{"compound": "Sc3In2Te6", "space_group": "C2/m", "method": "r2SCAN+rVV10", "ΔHf [eV/atom]": -1.06}
{"compound": "VW₂C₂", "space_group": "R-3m", "method": "DFT-r2SCAN", "ΔHf [eV/atom]": -0.20}
{"compound": "Tl3MnO4", "space_group": "P63", "method": "DFT-r2SCAN", "ΔHf [eV/atom]": -1.23}
{"compound": "Ba₂ZnO₃", "space_group": "C2/c", "method": "r2SCAN+rVV10", "ΔHf [eV/atom]": -2.52}
{"compound": "NaCaMnO4", "space_group": "Pnma", "method": "r2SCAN+U", "ΔHf [eV/atom]": -2.22}
{"compound": "AlB2-type CaGa₂", "method": "DFT-r2SCAN", "ΔHf [eV/atom]": -0.58, "measured": "CaGa2 (P63/mmc): formation enthalpy -116 kJ/mol (give or take 0.05, at 298 K, by liquid-gallium solution calorimetry)"}
{"compound": "Sn₂OF₅", "space_group": "C2/m", "method": "r2SCAN+rVV10", "ΔHf [eV/atom]": -2.54}
{"compound": "Na₂GeP₂", "space_group": "Ibam", "method": "r2SCAN+rVV10", "ΔHf [eV/atom]": -0.38}
{"compound": "KAgZnTe₂", "space_group": "I-4m2", "method": "DFT-HSE06", "ΔHf [eV/atom]": -0.66}
{"compound": "CuGeON", "space_group": "Pmc2₁", "method": "DFT-r2SCAN", "ΔHf [eV/atom]": -0.63}
{"compound": "Lu₂ZnSe₄", "space_group": "Fd-3m", "method": "DFT-r2SCAN", "ΔHf [eV/atom]": -1.71}
{"compound": "Co2V2O7", "space_group": "P21/c", "method": "r2SCAN+U", "ΔHf [eV/atom]": -2.01}
{"compound": "LaN₂", "space_group": "P-1", "method": "DFT-HSE06", "ΔHf [eV/atom]": -0.81}
{"compound": "tetragonal spinel CdMn₂O₄", "method": "DFT-r2SCAN", "ΔHf [eV/atom]": -1.87}
{"compound": "GaV₂O₄", "space_group": "I4₁/amd", "method": "r2SCAN+U", "ΔHf [eV/atom]": -2.37}
{"compound": "ZrRhSi", "space_group": "Pnma", "method": "DFT-r2SCAN", "ΔHf [eV/atom]": -1.16}